Computed values

- YTiZrIr2 [I-4m2]: r2SCAN meta-GGA V/N 20.7 Å^3/atom
- ordered GaTe0.5S0.5 [P-3m1], +1.6% strain applied along the [1-100] axis: r²SCAN+D3(BJ) V/N 26.0 Å^3/atom
- Hf2RuPt [Pmmm]: SevenNet-0 (machine-learned potential) (remark: doubtful: it relaxed to a cell whose proportions differ from the given one's by over 8%) V/N 17.6 Å^3/atom
- InAlPAs [P3m1], -3% uniaxial strain along [1-100]: r2SCAN meta-GGA V/N 23.8 Å^3/atom
- Ba2Ag3Se2S2 [I4/mmm]: PET-MAD-S 1.6 (machine-learned potential) V/N 25.4 Å^3/atom
- CoCu3 [I4/mmm]: MACE-MPA-0 (machine-learned potential) V/N 11.8 Å^3/atom
- In2Al3As3Sb2 [Imm2], (001) in-plane biaxial strain of +0.5%: DFT (PBEsol) V/N 27.5 Å^3/atom
- Cd2SnGeP2Sb2 [C2]: r2SCAN meta-GGA V/N 28.3 Å^3/atom
- ZrTi2MoN4 [R3m]: DFT (PBEsol) V/N 10.0 Å^3/atom
- cubic perovskite SrNbO3 [Pm-3m]: MACE-MPA-0 (machine-learned potential) V/N 13.6 Å^3/atom; vs lab value: SrNbO3 (Pnma): volume 13.07 Å³/atom (diffraction)
- Ba3Sr2CdO6 [C2]: MACE-MPA-0+D3(BJ) (machine-learned potential) V/N 18.7 Å^3/atom
- Al4N2PAs [R3m], (11-20) in-plane biaxial strain of +1.2%: PET-OMat-S (machine-learned potential) V/N 15.9 Å^3/atom
- C4H12Br6O4Ta2 [P-1], (001) in-plane biaxial strain of -4.5%: HSE06+D3 V/N 14.3 Å^3/atom; vs lab value: unstrained C4H12Br6O4Ta2 (P-1): volume 14.38 Å³/atom (100 K, diffraction)
- C8H8N2S2 [C2/c], 3 GPa: HSE06+D3 V/N 9.3 Å^3/atom
- NaTlMnH6 [F-43m]: MACE-MPA-0 (machine-learned potential) (remark: not the ground state) V/N 12.0 Å^3/atom
- ScFe2Ga4 [I4/mmm], 8 GPa: MACE-MPA-0 (machine-learned potential) V/N 13.8 Å^3/atom
- HfTi3SiC2 [Cmcm]: r2SCAN meta-GGA V/N 13.4 Å^3/atom
- Cu3AsS4 [P-43m], (111) in-plane biaxial strain of -1%: r2SCAN meta-GGA V/N 17.9 Å^3/atom; vs lab value: unstrained Cu3AsS4 (Pmn21): volume 18.27 Å³/atom (diffraction)
- PbH4 [C2/c], 2 GPa: r²SCAN+D3(BJ) V/N 12.4 Å^3/atom
- La2Zn3In5 [C2]: r2SCAN meta-GGA V/N 24.2 Å^3/atom
- LaAu [P63/mmc]: HSE12s+SOC V/N 30.6 Å^3/atom
- CoPt3Ni2Si3 [Imm2]: HSE06 hybrid DFT V/N 13.3 Å^3/atom
- BaLaPd2P2 [P-3m1], (0001) in-plane biaxial strain of -2.4%: SG4 V/N 21.2 Å^3/atom
- Cd2SnGeAs4 [Ama2]: r2SCAN meta-GGA V/N 27.2 Å^3/atom
- Gd2CN2O2 [P-3m1]: r2SCAN meta-GGA V/N 14.5 Å^3/atom
- C8H10N2O3 [Cc]: rVV10 V/N 9.2 Å^3/atom; vs lab value: volume 10.17 Å³/atom (223 K, diffraction)
- C16H24Cl2N2O4 [P-1], (001) in-plane biaxial strain of +2%: r²SCAN+D3(BJ) V/N 8.6 Å^3/atom; vs lab value: unstrained C16H24Cl2N2O4 (P-1): volume 8.71 Å³/atom (100 K, diffraction)
- Co3PtGe4 [C2/m]: r2SCAN meta-GGA V/N 13.8 Å^3/atom
- Li2MgC2O6 [R-3]: rSCAN V/N 9.0 Å^3/atom
- BiSb3P4S4 [P1]: MACE-MPA-0+D3(BJ) (machine-learned potential) V/N 24.2 Å^3/atom
- MnO3Cl [Cmc21], 6 GPa: HSE06+D3 V/N 14.1 Å^3/atom
- α-AgGaO2 [R-3m], +0.8% uniaxial strain along [0001]: DFT (PBEsol) V/N 12.0 Å^3/atom; vs lab value: unstrained AgGaO2 (Pna21): volume 13.59 Å³/atom (293 K, diffraction)